Cd5S4Te (R3m) (+1.5% uniaxial strain along [0001], other dimensions held) was studied in SevenNet-0 (machine-learned potential), where its energy relative to the unstrained cell equals 1.458 meV/atom and its uniaxial stress, positive in tension equals 1.097 GPa. Measurements on TiS2 (P-3m1) find a band gap of 0.3 eV (give or take 0.1, an indirect gap, at an unstated temperature, by angle-resolved photoemission, on a nearly stoichiometric sample). Within GGA-PBE, TiS2 (Fm-3m) (on the lattice of ZrS2) is found to have a calculated band gap of 0.0 eV. In experiments on unstrained LiZnP (F-43m), the band gap is 2.04 eV (optical measurement at room temperature). LiZnP (F-43m, No. 216) ((001) in-plane biaxial strain of -1%) was studied in GW (G0W0@PBE), where its calculated band gap equals 1.7 eV. BaPbAl4Te8 (P422, No. 89) was studied in PET-MAD-S 1.6 (machine-learned potential), where its volume equals 34 Å³/atom.